Calculated properties

formula  space group  method  cell volume per atom [Å³/atom]  experiment
CuCl2  P42/mnm  r2SCAN+rVV10  21.7  CuCl2 (C2/m): volume 21.92 Å³/atom (diffraction)